Simulation summary

Formula & Space group & Case & Functional & Remark & Result & measured \\
\hline
ZnMg$_3$Se$_4$ & R$\bar{3}$m & under 5 GPa pressure & HSE & - & calculated VBM–CBM gap 1.8 eV & - \\
NbTi$_4$HfN$_6$ & P4/mmm & - & PET-OMAD-S (machine-learned potential) & - & minimum optical phonon frequency ω$_{min}$ at the Γ point (imaginary modes negative) -43.06 cm-1 & - \\
SnCdCs$_2$Br$_6$ & Fm$\bar{3}$m & - & PET-OMat-S (machine-learned potential) & - & longitudinal wave velocity of the polycrystalline aggregate 2.803 km/s; transverse acoustic velocity v$_T$ in polycrystalline form 1.420 km/s; θ$_D$ from the mean sound velocity 140.6 K & - \\
ThK$_2$GeSeS$_3$ & Pm & in the unit cell of K$_2$ThSnSeS$_3$ & GGA-PBEsol & - & minimum optical phonon frequency ω$_{min}$ at the Γ point (imaginary modes negative) -99.14 cm-1; ⟨ε$_∞$⟩ 6.229; directionally averaged long-wavelength refractive index 2.496 & - \\
Ba$_3$SrS$_4$ & R$\bar{3}$m & in the unit cell of SrPb$_3$S$_4$ & DFT-LDA & - & calculated direct band gap 1.647 eV & - \\
LiFeF4 & Cmmm & - & rSCAN & - & net magnetization 0.0 Bohr magnetons per atom & - \\
Li$_3$FrS$_2$ & P$\bar{3}$m1 & (10$\bar{1}$0) in-plane biaxial strain of +1% & r²SCAN & - & minimum optical phonon frequency ω$_{min}$ at the Γ point (imaginary modes negative) -42.96 cm-1; ⟨ε$_∞$⟩ 2.756; directionally averaged long-wavelength refractive index 1.660 & - \\
GaHg$_2$CuTe$_4$ & Cm & - & HISS & - & conduction-band effective mass 0.08 mₑ & - \\
PbGe3Si6 & Imm2 & - & GGA-PBEsol & - & bulk elastic modulus 75 GPa & - \\
AlIn$_3$NSb$_3$ & Cm & - & GGA-PBEsol & - & average distance from the Sb site to its 4 nearest neighbors 2.990 Å & - \\
CuAu-I-type PdMn & - & - & HISS & not the ground state & average volume per atom 16 A^3/atom & volume 14.84 Å³/atom (diffraction) \\
Cd$_3$BeS$_2$Se$_2$ & R3m & (10$\bar{1}$0) in-plane biaxial strain of +1% & evGW0@r2SCAN & - & calculated VBM–CBM gap 1.9 eV & - \\